CaFeC₂O₆ (P1̄)
functional: r2SCAN+U
maximum magnetic moment on an individual atom: 3.49 μB
magnetization: 0.00 T
FM stabilisation energy against the most favourable competing order: -2 meV per magnetic atom

In₂Ag₂Te₃S (C2)
functional: a fit to the RPA's screening (on r2SCAN's bands)
range-separation parameter: 1.16 Å⁻¹

Hf₂GeSb₃ (P4̄m2)
functional: r2SCAN+rVV10
bulk modulus B0: 103 GPa

tetragonal zirconium dioxide(001) surface
functional: r2SCAN
adsorption energy E_ads of NH₃ on a surface metal or metalloid cation: -1.01 eV

Mg₅O₉H₈ (P3̄m1)
functional: a hybrid's calculation of manganese's light (HSE06 ΔSCF on r2SCAN+U's structure, scaled to measurement)
emission energy Eem of Mn²⁺: 1.601 eV

Ti₈N₅ (P4̄m2)
functional: r2SCAN
cell volume per atom: 11.5 Å³ per atom

GaCu₃Dy₄ (Im3̄m)
functional: r2SCAN
elastic shear modulus: 42 GPa
Young's modulus E: 107 GPa

MnFeGa (P63/mmc)
functional: r2SCAN
density ρ: 7.50 g/cm3
energy above the convex hull of competing phases: 71 meV per atom
cohesive energy Ec: 3.67 eV/atom
total density of states (TDOS) at EF: 0.22 per eV per atom

TiTaMo (I4mm), (110) surface
functional: r2SCAN
specific surface energy: 2.32 J m⁻²

K3SbSeS3 (Cmc21)
functional: r2SCAN
formation enthalpy: -1.06 eV/atom

Pt₂Ca₃Ge₃ (Cmcm), neutral Pt vacancy (VPt)
functional: PBEsol
vacancy-induced change in total magnetic moment: 0.00 μB

WCoGdNaO₆ (P2₁)
functional: r2SCAN
bulk modulus B0: 144 GPa